Computed values

1. L12 Ir3V: PBEsol V/N 13.7 Å³ per atom; vs experimental value: volume 13.83 Å³/atom (diffraction)
2. Ag2InGaSe2Te2 (C2), Bi substituting for Se, 1 in 8: HSE06 substitution energy E_sub 1.85 eV
3. AlCu2Hf (P6_3/mmc), germanium substitutional on aluminum, 1 in every 8 substituted: r2SCAN unit-cell edge length a 4.160 Å, unit cell dimension c 7.974 Å, mean distance between the dopant and its 6 nearest neighbours 2.532 Å, change in average atomic volume -0.118 %
4. Sn2Ta (P6_422): PBEsol formation enthalpy 0.01 eV atom⁻¹
5. V3Mo8 (C2/m): PBEsol formation enthalpy -0.11 eV atom⁻¹
6. S8Sn2TaTi (P2/m), two-dimensional crystal, 2-layer stack: r2SCAN+D3(BJ) energy of cleavage 0.35 J m-2
7. (110) Pt5Ti3 surface (P4/mmm), film 9.3 angstroms in thickness: PBEsol specific surface energy 1.71 J m-2
8. radium telluride (RaTe), (110)-cut slab, about 13 Å thick, with barium in place of the outermost radium: r2SCAN conduction band minimum below the vacuum level 2.45 eV
9. YAuO (P4/nmm), (100) surface, 3.8 Å film: SG4 VBM depth below vacuum 5.58 eV
10. Sc5ZrRu6 (Immm), (001) surface, 6.7 Å film: HSE06 (remark: doubtful: it includes the strain energy of another functional's geometry) specific surface energy 2.20 J m-2
11. Co4Ge6Sr, (001)-cut slab, ca. 8 Å thick, in the ordered crystal's own setting, outermost Ge sites occupied by Si: vdW-DF-C09 VBM depth below vacuum 4.14 eV
12. GaPt6Ti (P4/mmm): r2SCAN DOS within ~0.4 eV of E_F 0.475 states/eV per atom
13. (100) ordered AgTe0.5S0.5 surface (Cmc2_1), film 4.4 angstroms in thickness: r2SCAN avg. NN distance r_NN 2.418 Å, slab thickness between the outermost nuclei 3.962 Å, minimum atomic pair distance r_min 2.393 Å
14. (11-20) AcBi2KLi2 surface (P-3m1), film 9.8 angstroms in thickness: HSEsol computed smallest direct gap 1.079 eV
15. (11-20) AlN2Ta surface (P3m1), film 7.8 angstroms in thickness: HSEsol DOS within ~0.2 eV of E_F 0.247 states/eV per atom
16. alpha-tin (Fd-3m), substitutional iridium impurity, 1 in every 32 substituted: rVV10 DOS within ~0.4 eV of E_F 0.236 states/eV per atom
17. lithium niobite (LiNbO2) (R3m), (11-20) surface plane, film 5.8 angstroms in thickness: HSE06 conduction band minimum below the vacuum level 2.46 eV
18. Ti3Ta4SiC4 (P3m1), neutral Ta-on-Ti antisite (site 3 of 3), 48-atom cell, from the pure elements: optPBE-vdW (remark: doubtful: it includes the strain energy of another functional's geometry) formation energy E_f 0.72 eV
19. ordered Cd0.8Zn0.2Se0.2Te0.8 (I-4m2): PBEsol formation enthalpy -0.41 eV atom⁻¹
20. V2MoFe (Fm-3m), (110) surface, 8.3 Å film: PBEsol DOS within ~0.2 eV of E_F 0.935 states/eV per atom
21. AsCoV (Pnma): PBEsol+DMFT max. long-lived d moment (PM state) 0.728 μ_B, largest instantaneous d-electron local moment 2.027 μ_B
22. (100) BaLaNO surface (Pca2_1), film 11.1 angstroms in thickness: HISS conduction band minimum below the vacuum level 0.97 eV
23. Pd13Sn2 (P-1), (100) surface, 9.0 Å film: r2SCAN DOS within ~0.2 eV of E_F 0.972 states/eV per atom
24. FePt2Zn (P4/mmm): r2SCAN formation enthalpy -0.48 eV atom⁻¹